DFT results

InSe (space group Pnnm), started as P21/c / DFT (LDA) / volume 24.7 Å³ per atom
trigonal TaGaCGe (space group P3m1, #156), pressurized to 1.5 GPa / DFT-PBEsol / volume 15.9 Å³ per atom
CrTeO6 (space group P4/mbm) / PET-OMat-S (machine-learned potential) / volume 13.1 Å³ per atom
tetragonal Ti₂SnSrO₆ (space group P4/mmm, #123), pressurized to 2 GPa / DFT-PBE / volume 12.2 Å³ per atom
rhombohedral ScBiSe₂Te (space group R3m, #160) / DFT (LDA) / volume 26.5 Å³ per atom
tetragonal ZnCu₂Ni (space group P4/mmm, #123), pressurized to 4.5 GPa / DFT-PBEsol / volume 11.2 Å³ per atom [experimental value: ZnCu2Ni (P4/mmm) at ambient pressure: volume = 12.01 Å³/atom (diffraction)]
vanadium aluminum carbide MAX phase (space group P6₃/mmc, #194), (0001) in-plane biaxial strain of -1% / PET-OMAD-S (machine-learned potential) / volume 11.5 Å³ per atom
orthorhombic InAl₃P₂As₂ (space group Fmm2, #42) / GFN1-xTB (tight binding) / volume 22.5 Å³ per atom
alpha-cristobalite GeO2 (space group P41212), +1% biaxial strain in the (001) plane / MACE-MPA-0 (machine-learned potential) / volume 16.4 Å³ per atom [experimental value: unstrained GeO2 (P42/mnm): volume = 9.22 Å³/atom (diffraction)]
Ag2NiSn (space group Fm-3m) / DFT-PBE / volume 17.3 Å³ per atom
Zr3NbC4 (space group R-3m), +0.5% biaxial strain in the (0001) plane / PET-OMAD-S (machine-learned potential) / volume 12.3 Å³ per atom
trigonal AlGaAsSb (space group P3m1, #156), pressurized to 1 GPa / rSCAN / volume 25.4 Å³ per atom
tetragonal Cu₂Sc (space group I4/mmm, #139), pressurized to 5 GPa / DFT-PBEsol / volume 14.0 Å³ per atom
β-silicon nitride (space group P6₃/m, #176), pressurized to 15 GPa / DFT (r2SCAN) / volume 9.9 Å³ per atom [experimental value: Si3N4 (P63/m) at ambient pressure: volume = 10.39 Å³/atom (150 K, diffraction)]
trigonal niobium subcarbide (space group P3̄m1, #164), pressurized to 12 GPa / DFT-PBE / volume 13.5 Å³ per atom
hexagonal Co₆MgP₄ (space group P6̄m2, #187), +1% [0001] uniaxial strain / DFT (r2SCAN) / volume 11.1 Å³ per atom [experimental value: unstrained Co6MgP4 (P-6m2): volume = 11.62 Å³/atom (diffraction)]
tetragonal SnTiSr₂O₆ (space group I4/m, #87) / DFT-PBE / volume 12.9 Å³ per atom
rhombohedral Al₂PAs (space group R3m, #160) / PET-OMat-S (machine-learned potential) / volume 22.2 Å³ per atom
rhombohedral Al₂YScO₆ (space group R3, #146) / SevenNet-0 (machine-learned potential) / volume 10.3 Å³ per atom
Mg3P2 (space group Pn-3m) / DFT (LDA) / volume 21.4 Å³ per atom [experimental value: volume = 20.75 Å³/atom (diffraction)]
Fe6GaBi (space group P-6m2) / SevenNet-0 (machine-learned potential) / volume 13.9 Å³ per atom
Ba3Ti2SnO9 (space group Cmmm), -2% biaxial strain in the (001) plane / DFT-PBE / volume 13.2 Å³ per atom
Cd3Se2Te (space group Cmc21), +2% biaxial strain in the (010) plane / bond-order (force field) / volume 30.3 Å³ per atom
monoclinic Ta₃SbS₁₀ (space group Pm, #6) / MACE-MPA-0+D3(BJ) (machine-learned potential) (remark: doubtful: it relaxed to a cell whose proportions differ from the given one's by over 8%) / volume 25.2 Å³ per atom
hexagonal VSSe (space group P6̄m2, #187), ferromagnetic order / vdW-DF-cx / volume 18.0 Å³ per atom
rhombohedral antimony (space group R3̄m, #166) / PET-OMat-S (machine-learned potential) / volume 32.0 Å³ per atom [experimental value: volume = 30.14 Å³/atom (diffraction)]
hexagonal manganese(II) selenide (space group P6₃mc, #186) / DFT (r2SCAN) (remark: not the ground state) / volume 26.0 Å³ per atom [experimental value: volume = 24.70 Å³/atom (diffraction)]
tetragonal Pb₂SeS (space group P4/mmm, #123) / PET-OMat-S (machine-learned potential) / volume 28.6 Å³ per atom
orthorhombic Ag₃Ni (space group Cmmm, #65) / DFT-PBE / volume 16.0 Å³ per atom
orthorhombic Ti₂NbHfO₈ (space group Pmmm, #47), (001) in-plane biaxial strain of +1% / DFT-PBEsol / volume 11.4 Å³ per atom
monoclinic Ni₂Pd₂GeSi₃ (space group Pm, #6) / PW91 / volume 14.2 Å³ per atom
rhombohedral ScInO₃ (space group R3̄c, #167) / DFT-PBEsol / volume 12.3 Å³ per atom